DFT results

| Compound | Space group | System | Method | Remark | Maximum zone-center phonon frequency (no LO-TO splitting) [cm-1] | experiment |
|---|---|---|---|---|---|---|
| Co4 Ni1 Si5 | P4/m, No. 83 | - | SevenNet-l3i5 (machine-learned potential) | without LO-TO splitting | 423 | - |
| Ag1 Au1 Ni2 Pb4 | P2/m, No. 10 | - | HSE06 | without LO-TO splitting | 175 | - |
| Al3 Np1 | Pm-3m, No. 221 | uniaxially strained by +4.5% along [110], zero transverse strain | r²SCAN | not the ground state; doubtful; without LO-TO splitting | 270 | - |
| ferroelectric LiTaO3 | R3c | - | PBEsol | without LO-TO splitting | 906 | - |
| Co7 Ni1 | P-6m2, No. 187 | - | MACE-MPA-0 (machine-learned potential) | without LO-TO splitting | 257 | - |
| willemite-type zinc germanate | - | uniaxial strain ε = -2% along [0001] | r²SCAN | without LO-TO splitting | 803 | unstrained Zn2GeO4 (R-3): highest zone-centre phonon = 802 cm⁻¹ (micro-Raman) |
| Sr2ZnO2I2 | C2/m | - | LDA | without LO-TO splitting | 663 | - |
| Co2 Cu1 Ni1 | P2_1/m, No. 11 | - | PBEsol | without LO-TO splitting | 301 | - |
| Au8 Ge1 | I4/mmm, No. 139 | - | PBEsol | without LO-TO splitting | 127 | - |
| Au1 Eu1 F1 Te1 | P4/nmm, No. 129 | - | PBEsol | without LO-TO splitting | 242 | - |
| C4H6I2N2Zn | Cmcm, No. 63 | - | HSE06+D3(BJ) | without LO-TO splitting | 3178 | - |
| C10H6S2 | P-1 | at 2 GPa | rVV10 | without LO-TO splitting | 3187 | - |
| Na3VTe4 | I-43m | - | PBEsol | without LO-TO splitting | 279 | - |
| KIrSe2 | R-3m | - | MACE-MPA-0 (machine-learned potential) | without LO-TO splitting | 201 | - |
| KAlTe2 | Immm | - | SevenNet-l3i5+D3(BJ) (machine-learned potential) | without LO-TO splitting | 331 | - |
| In6GaN6Sb | R3m | - | PET-OMAD-S (machine-learned potential) | without LO-TO splitting | 587 | - |
| Co2 Cu3 Pt2 | I4mm, No. 107 | - | EAM (force field) | without LO-TO splitting | 273 | - |
| Ge2 Ni1 Pd1 Pt2 | P3m1, No. 156 | - | MACE-MPA-0 (machine-learned potential) | without LO-TO splitting | 229 | - |
| Be1 Ca1 S4 Zn2 | I-42m, No. 121 | - | PET-OMat-S (machine-learned potential) | without LO-TO splitting | 507 | - |
| ordered SnAs0.75P0.25 | Pm-3m, No. 221 | - | PBEsol | without LO-TO splitting | 176 | - |
| Al2 Cu1 Rh1 | P4/mmm, No. 123 | - | PBEsol | without LO-TO splitting | 370 | - |
| F1 Si1 Sr1 | R-3m, No. 166 | - | SevenNet-l3i5 (machine-learned potential) | without LO-TO splitting | 297 | - |
| MgZrCoIn | F-43m | - | SevenNet-0 (machine-learned potential) | without LO-TO splitting | 278 | - |
| Ga2Se2Te | R3m | - | rVV10 | without LO-TO splitting | 211 | - |